CuInSSe in Pmm2, -0.75% uniaxial strain along [100] / DFT (PBEsol) / a: 3.962 angstrom / lattice parameter b: 4.006 angstrom / c: 5.634 angstrom / ρ: 5.374 g cm⁻³ / average nearest-neighbor distance: 2.369 angstrom / shortest bond length from Se to its first coordination sphere: 2.413 angstrom
ordered Ga0.625Al0.375N in Cm, No. 8, uniaxial strain ∥ [001]: +0.75% / SevenNet-l3i5 (machine-learned potential) / volume per atom: 11 Å3/atom
alpha-SnO in P4/nmm, started as Cmce (form 2) / rev-vdW-DF2 / volume per atom: 18 Å3/atom; vs expt.: volume = 17.46 Å³/atom (diffraction)
ordered Mg0.5Cd0.25Zn0.25O in Pm, No. 6 / DFT (r2SCAN) / volume per atom: 13 Å3/atom
TlCsF3 in Fm-3m, No. 225 / DFT-LDA / ρ: 6.459 g cm⁻³ / average nearest-neighbor distance: 2.421 angstrom / a: 9.325 angstrom / average distance from the F site to its 2 nearest neighbors: 2.331 angstrom; vs expt.: a = 9.545 Å (synchrotron powder XRD)
KBBF (Be2KBO3F2), (0001) plane strained biaxially by -1.5% / DFT (PBE) (remark: without LO-TO splitting) / top zone-centre optical mode: 1311 cm^-1
ordered Ga0.5Al0.5N in P3m1, No. 156 / PET-OMAD-S (machine-learned potential) / volume per atom: 11 Å3/atom
GaVScAs in Pmn21, No. 31, at 12 GPa / DFT (PBEsol) / distance from As to its farthest first-shell neighbor: 3.142 angstrom / volumetric strain: -7.866 %
TiSiC2 in P3m1, No. 156, (0001) plane strained biaxially by -1% / PBE0 / computed electronic band gap: 2.3 eV
Sn2Cu3Co3 in Pmm2, No. 25, uniaxial strain ∥ [100]: -1.2% / DFT (PBEsol) / volume per atom: 13 Å3/atom
ordered Hf0.4Zr0.6O2 in R-3m, No. 166, at 6 GPa / TPSS / volume per atom: 11 Å3/atom
Fe3Re2C in P41212, No. 92 / DFT (PBE) / net magnetic moment μ: 0.0 μ_B/atom